Simulation summary

La2SnN2S2 (P-6m2), at 3 GPa | revPBE+D3(BJ) | mean atomic volume: 19.8 A^3/atom
W3Mo5 (Cmm2) | PBEsol | enthalpy of formation: 0.00 eV/atom
CdSiO3 (R32) | HSE06@PBE | computed bandgap energy: 3.20 eV [observed: CdSiO3 (P21/c): band gap = 5.1 eV (powder, 10 K, synchrotron UV-VUV luminescence excitation edge)]
GaAlO3 (Cm) | HSE06@PBE | computed E_g (direct): 4.820 eV [observed: GaAlO3 (alloy, R-3c): band gap = 6.45 eV (film, XPS energy-loss onset)]
Ge2Ga2Te5 (P-3m1) | rev-vdW-DF2 | enthalpy of formation: -0.13 eV/atom
NaCuSe (P4/nmm), -2.4% axial strain in the [110] direction | PET-MAD-S 1.6 (machine-learned potential) | mean atomic volume: 18.4 A^3/atom [observed: unstrained NaCuSe (P4/nmm): volume = 19.11 Å³/atom (diffraction)]
Ba2ZrPbO6 (P4/mmm) | vdW-DF-C09 (remark: doubtful: it includes the strain energy of another functional's geometry) | enthalpy of formation: -2.89 eV/atom
CoTiNi2Ge4 (Pm) | PBEsol | mean atomic volume: 14.0 A^3/atom
Rb2CdHfSe4 (P-6m2) | rev-vdW-DF2 | enthalpy of formation: -0.81 eV/atom
GaAl2As2P (P3m1) | HSE06+D3(BJ) | computed bandgap energy: 1.95 eV
cubic SrMoO3 (Pm-3m) | PBE+U | N(E) within ~0.2 eV of E_F: 0.370 states/eV per atom
Sr2LaRuO6 (R-3) | LAK | total magnetic moment per atom: 0.30 μ_B/atom